{"compound": "CsBrF6", "space_group": "R-3, rhombohedral", "system": "-2.25% strain along the [0001] axis, no transverse cell relaxation", "method": "DFT-PBEsol", "mean nearest-neighbour (NN) spacing [Å]": 2.038, "shortest center-to-vertex distance in the Cs coordination polyhedron [Å]": 3.138, "maximum distance from Cs to its first-shell neighbors [Å]": 3.191}
{"compound": "Mo6Co7", "space_group": "R-3m", "system": "+1.6% biaxial strain in the (0001) plane, other dimensions held", "method": "DFT-PBEsol", "net magnetization [Bohr magnetons per atom]": 0.14}
{"compound": "Ge2VAsS5", "space_group": "P3m1, trigonal", "system": "lattice fixed to that of Ge2VSbS5", "method": "DFT (LDA)", "net magnetization [Bohr magnetons per atom]": 0.22}
{"compound": "CeGdCuO4", "space_group": "Cmcm, orthorhombic", "method": "MACE-MPA-0 (machine-learned potential)", "bulk elastic modulus [GPa]": 146}
{"compound": "MgMnOS", "space_group": "Cm", "method": "DFT-PBE", "mean atomic volume [Å^3/atom]": 14.0}
{"compound": "Ti2Mo2Co5Ni", "space_group": "P4/mmm, tetragonal", "method": "DFT-PBE", "electronic density of states near the Fermi level (within about 0.2 eV) [states/eV per atom]": 0.997, "spin polarization ratio near the Fermi energy [%]": 8.78, "maximum spin magnetic moment on a single atom [μB]": 1.345}
{"compound": "Y5InN6", "space_group": "P2/m, monoclinic", "method": "DFT-PBEsol", "electron effective mass [m₀]": 0.23}
{"compound": "SrGa2Se4", "space_group": "Cccm, orthorhombic", "system": "(010) in-plane biaxial strain of +1.2%", "method": "HSE06@PBE", "calculated minimum direct band gap [eV]": 2.894}
{"compound": "PdNb2S6", "system": "two-dimensional structure", "method": "DFT-PBEsol", "WF [eV]": 5.70}
{"compound": "fcc Ir", "space_group": "Fm-3m, cubic", "method": "revPBE", "bulk elastic modulus [GPa]": 338, "expt.": "bulk modulus = 364 GPa"}
{"compound": "BiVSe4", "space_group": "P-6m2", "method": "PBE+D3(BJ)", "theoretical density [g/cc]": 6.936, "mean nearest-neighbour (NN) spacing [Å]": 2.711, "unit cell dimension a [Å]": 3.509, "c lattice constant [Å]": 12.93, "mean bond length between the Se site and its 3 nearest neighbours [Å]": 2.711}
{"compound": "alpha-BeCl2", "system": "+4.5% [001] uniaxial strain", "method": "LDA (VWN)", "calculated minimum direct band gap [eV]": 6.189}
{"compound": "CoAuAs2S2", "space_group": "P21", "method": "DFT-PBE", "electronic density of states near the Fermi level (within about 0.4 eV) [states/eV per atom]": 0.520}
{"compound": "InY2AlN4", "space_group": "P3m1", "system": "+1% biaxial strain in the (0001) plane, other dimensions held", "method": "DFT-PBEsol", "strain energy E_s [meV atom⁻¹]": 2.576, "⟨σ_∥⟩ (tension positive) [GPa]": 2.805}
{"compound": "Cu3Ge", "space_group": "P-6m2, hexagonal", "system": "(0001) in-plane biaxial strain of -0.75%", "method": "PET-OMat-S (machine-learned potential)", "strain energy E_s [meV atom⁻¹]": 0.654, "⟨σ_∥⟩ (tension positive) [GPa]": -0.998}
{"compound": "t-HfO2", "system": "+0.5% [001] uniaxial strain", "method": "DFT-PBE", "avg. transverse strain ε_T [%]": -0.047}
{"compound": "Ca2ZrTaO6", "space_group": "P4/mmm, tetragonal", "method": "AM05", "electronic density of states near the Fermi level (within about 0.2 eV) [states/eV per atom]": 0.189}
{"compound": "ZnIn2S4", "space_group": "Fd-3m, cubic", "system": "-0.8% [111] uniaxial strain", "method": "PET-OMAD-S (machine-learned potential)", "mean atomic volume [Å^3/atom]": 21.1, "expt.": "unstrained ZnIn2S4 (Fd-3m): volume = 21.21 Å³/atom (diffraction)"}
{"compound": "ordered Hf0.5Zr0.5Se2", "space_group": "P21/m, monoclinic", "method": "DFT-PBE", "remark": "doubtful", "directionally averaged hole effective mass (harmonic mean) [m₀]": 0.300}
{"compound": "AlGa5N6", "space_group": "Cm", "method": "MACE-MPA-0 (machine-learned potential)", "mean atomic volume [Å^3/atom]": 11.5}
{"compound": "AlBP2", "system": "two-dimensional structure", "method": "HSE06@PBE", "calculated minimum direct band gap [eV]": 2.481}
{"compound": "PdCo5", "space_group": "P-6m2", "system": "+2.4% biaxial strain in the (11-20) plane", "method": "DFT-PBE", "electronic density of states near the Fermi level (within about 0.2 eV) [states/eV per atom]": 0.989, "spin polarization ratio near the Fermi energy [%]": -66.35, "maximum spin magnetic moment on a single atom [μB]": 1.796, "⟨σ_∥⟩ (tension positive) [GPa]": 7.890}
{"compound": "ordered Zn0.5Hg0.5S", "space_group": "P-4m2, tetragonal", "system": "+1.5% strain along the [100] axis, no transverse cell relaxation", "method": "DFT-PBE", "strain energy E_s [meV atom⁻¹]": 1.479, "axial stress under uniaxial loading (tensile positive) [GPa]": 1.270}
{"compound": "In3P2Sb", "space_group": "I-4m2, tetragonal", "system": "lattice fixed to that of In3As2Sb", "method": "DFT-PBEsol", "mean nearest-neighbour (NN) spacing [Å]": 2.671, "mean bond length between the P site and its 4 nearest neighbours [Å]": 2.640}
{"compound": "Al3Ga3WO12", "space_group": "R3, rhombohedral", "method": "DFT-HSE06", "calculated minimum direct band gap [eV]": 4.359}
{"compound": "Ti2HfCN2", "space_group": "I4/mmm", "method": "RPBE", "electronic density of states near the Fermi level (within about 0.2 eV) [states/eV per atom]": 0.370}
{"compound": "Sb2STe2", "space_group": "Cm", "system": "at 1.5 GPa", "method": "r2SCAN+D3(BJ)", "maximum distance from Sb to its first-shell neighbors [Å]": 3.184, "volumetric strain [%]": -5.997}
{"compound": "Ba2TiTaO6", "space_group": "P4/mmm, tetragonal", "system": "+2.4% [001] uniaxial strain", "method": "TPSS", "electronic density of states near the Fermi level (within about 0.2 eV) [states/eV per atom]": 0.240}
{"compound": "GaAlNP", "space_group": "Pmm2, orthorhombic", "system": "(010) in-plane biaxial strain of +0.5%", "method": "MACE-MPA-0 (machine-learned potential)", "mean atomic volume [Å^3/atom]": 15.4}
{"compound": "L10 FePt", "space_group": "P4/mmm", "method": "MACE-MPA-0 (machine-learned potential)", "mean atomic volume [Å^3/atom]": 14.1, "expt.": "volume = 13.70 Å³/atom (diffraction)"}
{"compound": "In2GaSb3", "space_group": "I-4m2, tetragonal", "method": "DFT-PBE", "mean atomic volume [Å^3/atom]": 34.3}
{"compound": "NbW6", "space_group": "Fmmm, orthorhombic", "method": "DFT-PBEsol", "maximum distance from W to its first-shell neighbors [Å]": 3.215}